Q: What does HSE06 hybrid DFT give for AuIn<sub>5</sub>Te<sub>8</sub> (space group P-42m)?
A: The calculated E<sub>gap</sub> is 0.94 eV.
In the lab, AuIn5Te8 (alloy, P-42c) shows a band gap of 0.77 eV (UV-vis absorption).

Task: estimate the r2SCAN meta-GGA result for Ta2MnCo (space group Fm-3m).
Answer: ε′(633 nm) 15 and imaginary part of the relative permittivity at 633 nm 21